formula & space group & system & method & volume [Å^3/atom] & lab value \\
\hline
AlBN2 & R3m & -1.5% biaxial strain in the (0001) plane & DFT-PBEsol & 8.0 & - \\
B2 AgMg & Pm3̄m, cubic & (110)-plane biaxial strain: +1.6% & PET-OMAD-S (machine-learned potential) & 18.0 & unstrained AgMg (Pm-3m): volume 16.85 Å³/atom (diffraction) \\
ordered Sn₀.₅Ge₀.₅O₂ & Cmmm, orthorhombic & - & vdW-DF-C09 & 11.1 & - \\
fcc Ir & - & - & DFT (r2SCAN) & 14.3 & volume 14.15 Å³/atom (diffraction) \\